Calculated properties

Ca3Bi2 (calcium bismuthide) (P-3m1) | r2SCAN meta-GGA (remark: doubtful: it relaxed to a cell whose proportions differ from the given one's by over 8%) | volume: 35.9 A^3/atom
B1 Ga1 Li2 S4 (I-4) | r2SCAN meta-GGA | theoretical lowest direct band-gap energy E_dir: 3.449 eV
Ba2 H2 Se1 (I4/mmm) | SCAN | formation energy per atom: -1.27 eV atom⁻¹
Al1 Co2 Si3 (Pn-3m) | DFT (PBEsol) | volume: 13.0 A^3/atom
Mg1 Pb2 S4 Sn1 (P2/m) | r2SCAN meta-GGA | average nearest-neighbor distance around S (CN = 6): 2.884 angstrom
YScO4 (Cm), at 9 GPa | PET-OMAD-S (machine-learned potential) (remark: without LO-TO splitting) | highest Γ-point phonon frequency: 929 cm-1
Al4 As2 P1 Sb1 (R3m), +1% uniaxial strain along [0001] | r2SCAN meta-GGA | volume: 23.9 A^3/atom
MnP-type IrSi (Pnma) | r2SCAN meta-GGA | volume: 14.2 A^3/atom [measured: volume = 13.99 Å³/atom (diffraction)]
Mg2GeO4 (magnesium orthogermanate) (Imma), -1% uniaxial strain along [001] | PET-OMat-S (machine-learned potential) | volume: 10.6 A^3/atom [measured: unstrained Mg2GeO4 (Fd-3m): volume = 10.01 Å³/atom (diffraction)]
MgHfAu2 (Fm-3m) | AM05 | D(E) averaged from about 0.2 eV below to about 0.2 eV above EF: 0.484 states/eV per atom | mean Fermi speed: 6.614 10⁵ m/s
Cd3 Cl4 Hg1 Tl4 (I-42m), +2.4% biaxial strain in the (001) plane, other dimensions held | r2SCAN meta-GGA | mean nearest-neighbor separation: 3.056 angstrom | shortest Hg–neighbor distance in the first coordination shell: 3.157 angstrom | longest Hg bond length in the first coordination shell: 3.157 angstrom
Cu1 I2 Rb3 (Immm), +1.5% biaxial strain in the (001) plane | DD-RSH-CAM | theoretical band gap: 3.70 eV
Bi2 La2 O4 S1 Se1 (Pm) | DFT-LDA | formation energy per atom: -2.10 eV atom⁻¹
Al9 La1 Sr2 (R-3m) | r2SCAN meta-GGA | volume: 21.6 A^3/atom
3R-tantalum carbosulfide (R-3m) | DFT-LDA | formation energy per atom: -1.21 eV atom⁻¹
Al1 Pd1 Rh1 Zn1 (P4mm), +1.5% uniaxial strain along [110] | HSE06 hybrid DFT | lowest optical phonon frequency at Γ (imaginary shown as negative): 116.4 cm-1